Calculated properties

formula	space group	measured	functional	result
rhombohedral NaLi2PuCl6	R3	-	r²SCAN	formation energy relative to the convex hull 26 meV atom⁻¹; energy of cohesion 3.73 eV atom⁻¹; ρ_calc 3.46 g cm⁻³; formation enthalpy with spin-orbit coupling -2.195 eV atom⁻¹
hexagonal Zr3Ni2PtAl3	P-62m	-	r²SCAN	Zr-site Vzz -3.58 ×10²¹ V/m²; (Vxx − Vyy)/Vzz at the Zr site 0.95; absolute value of eQV_zz/h at the zirconium nucleus 15.2 MHz; Zr NQR frequency ν_NQR (highest line) 4.07 MHz; Ni-site Vzz 2.38 ×10²¹ V/m²; (Vxx − Vyy)/Vzz at the Ni site 0.00
tetragonal CaCu12	I4/mmm	-	r²SCAN	ħω_p 5.70 eV; rms Fermi velocity ⟨v_F²⟩^(1/2) 7.31 ×10⁵ m/s; resistivity–mean free path product (ρλ) 11.9 ×10⁻¹⁶ Ω m²; minimum unscreened plasma frequency 4.95 eV; largest intraband plasma frequency 6.05 eV; ρλ product along the best axis 11.0 ×10⁻¹⁶ Ω m²
hexagonal YMgPd	P-62m	-	r²SCAN	modulus of elasticity in shear 18.2 GPa; E 50.5 GPa; Poisson's ratio 0.39; ρ_calc 5.61 g cm⁻³; bulk modulus under hydrostatic loading 75.9 GPa; universal anisotropy index A^U 0.23
monoclinic SrPt2S4	P2_1/m	-	r2SCAN shifted to the HSE06 gap	long-wavelength refractive index 2.85; ε∞ 8.12; RI at 589 nm 3.22; zero-frequency electronic birefringence Δn(0) 0.207; birefringence value (Δn) at λ = 589 nm 0.386; direct absorption edge (α = 1 μm⁻¹) 2.31 eV
Cs2Cu2PaS4	C2/m	-	r2SCAN+rVV10	average Bader volume per Cs atom 33.7 Å³; average Bader volume per Cu atom 13.0 Å³; average Bader volume per Pa atom 19.7 Å³; average Bader volume per S atom 26.7 Å³
cubic PtAlSn	F-43m	-	r²SCAN	imaginary part of the dielectric constant due to interband transitions at 3 eV 13; imaginary part of the dielectric constant due to interband transitions at 5 eV 6.5
V3S	I-42m	-	r²SCAN	D(EF) 0.76 per eV per atom
Y2AuAs	Cmcm	-	r²SCAN	wavelength of the dip in R(λ) 620 nm; reflectivity at the dip 35 %
tetragonal LaZn9Al2	I4_1/amd	-	r²SCAN	3p orbital population per Al atom (occupied states) 3.4; occupied Al 3p band center relative to the Fermi level -4.05 eV
hexagonal BaZnSn	P6_3/mmc	volume 31.37 Å³/atom (diffraction)	r²SCAN	mean atomic volume 31.7 Å^3/atom
tetragonal Pt7ZnSi2	I4/mmm	-	r²SCAN	ħω_p 3.94 eV; rms Fermi velocity ⟨v_F²⟩^(1/2) 4.71 ×10⁵ m/s; resistivity–mean free path product (ρλ) 17.1 ×10⁻¹⁶ Ω m²; minimum unscreened plasma frequency 3.78 eV; largest intraband plasma frequency 4.02 eV; ρλ product along the best axis 16.9 ×10⁻¹⁶ Ω m²
α-diterbium trisulfide	-	-	r²SCAN	effective mass of electrons 0.39 m_0
orthorhombic Ba2AgSi3	Fddd	-	r²SCAN	elastic stiffness C44 31.6 GPa; elastic stiffness C55 32.7 GPa; elastic stiffness C66 49.2 GPa
monoclinic SiBCNH3Cl5	P2_1/m	-	r2SCAN+rVV10	formation energy per atom -0.93 eV atom⁻¹
hexagonal Rb3TcF8	P6_3mc	-	r²SCAN	theoretical lowest direct bandgap 2.28 eV
YZnAl	P-6m2	-	r²SCAN	ε1 at 633 nm -3.1; ε2 at 633 nm 12
monoclinic Y6Bi2As3Te	C2/m	-	r2SCAN+rVV10	R at λ = 450 nm 37 %; R at λ = 550 nm 34 %; R at λ = 633 nm 35 %; R at λ = 650 nm 35 %
monoclinic La2Ga3Al3	Pm	-	r²SCAN	R at λ = 450 nm 60 %; R at λ = 550 nm 62 %; R at λ = 633 nm 66 %; R at λ = 650 nm 66 %
cubic SrPt4Ag	F-43m	-	r²SCAN	elastic stiffness C11 216 GPa; elastic stiffness C12 121 GPa; elastic stiffness C44 68.1 GPa
orthorhombic BaRhGa2	Cmcm	-	r²SCAN	formation energy per atom -0.63 eV atom⁻¹
cubic Ba6In2OF	Fm-3m	-	r2SCAN+rVV10	ε1 at 633 nm -0.78; ε2 at 633 nm 11
LaPd2GaSi	P4/nmm	-	r²SCAN	C_abs/V of a small sphere in water (400–700 nm) 28 μm²/μm³; C_abs/V of a small sphere in water (700–1350 nm) 6.0 μm²/μm³
monoclinic Cs2K2B10O17	C2/c	-	r2SCAN shifted to the HSE06 gap	real part of the refractive index at 589 nm with the electric field 30° off the a axis 1.52; refractive index nb at 589 nm 1.56; RI at 589 nm (17° from the c axis) 1.58